DFT results

GGA-PBE gives a free-standing 2D crystal of GaTe an electron band mass of 0.28 m_0.
r²SCAN predicts that InNa₃S₂ in Pmmm, no. 47 (remark: doubtful) has a ΔEf of -0.77 eV/atom.
PBE+U predicts that tetragonal rutile VO₂ (non-spin-polarized) has an electronic density of states near the Fermi level (within about 0.4 eV) of 0.558 states/eV per atom.
GGA-PBE predicts that Pb₂SnTiO₆ in P4/mmm, no. 123 has a ΔEf of -1.79 eV/atom.
HSE06@PBE gives a free-standing 2D crystal of CdI₂ a theoretical lowest direct bandgap of 3.609 eV.
r²SCAN predicts that KBiHf₂O₆ in I-42m, no. 121 has an atomic volume of 13.5 A^3/atom.
GGA-PBEsol gives CuAu-type NaBi an atomic volume of 28.0 A^3/atom.
MACE-MPA-0 (machine-learned potential) gives westerveldite (FeAs) (+2.4% biaxial strain parallel to (010)) an atomic volume of 13.5 A^3/atom. Measurements on unstrained FeAs (Pnma) find a volume of 13.82 Å³/atom (diffraction).